Calculated properties

With GFN1-xTB (tight binding), we obtain for Ti6O [#162] (uniaxially strained by +2% along [11-20]) (remark: without LO-TO splitting) a top optical phonon of 315 cm-1.
Calculations on beta-As2Te3 with DFT-LDA (remark: without LO-TO splitting) yield a top optical phonon of 198 cm-1. Experiment gives it a highest zone-centre phonon of 198.3 cm⁻¹ (powder, 295 K, Raman scattering).
With r2SCAN meta-GGA, we obtain for Al2O3 [#160] (biaxially strained by +1.5% in the (0001) plane) (remark: without LO-TO splitting) a top optical phonon of 815 cm-1. In experiments on unstrained Al2O3 (corundum, R-3c), the highest zone-centre phonon is 751 cm⁻¹ (ceramic, Raman backscattering).
With GGA-PBEsol, we obtain for La2Ni2GeAs [#187] (remark: without LO-TO splitting) a top optical phonon of 245 cm-1.
Calculations on Cs2KRbPt2C4 [Cm] (-3% biaxial strain in the (010) plane, other dimensions held) with PET-OMat-S (machine-learned potential) (remark: without LO-TO splitting) yield a top optical phonon of 1911 cm-1.
Calculations on CaCdBi [#139] with r2SCAN meta-GGA (remark: without LO-TO splitting) yield a top optical phonon of 177 cm-1.
Calculations on NbRh [#123] with vdW-DF-cx (remark: without LO-TO splitting) yield a top optical phonon of 232 cm-1.
With SOGGA, we obtain for AgHg2AlSe4 [#121] (remark: without LO-TO splitting) a top optical phonon of 340 cm-1.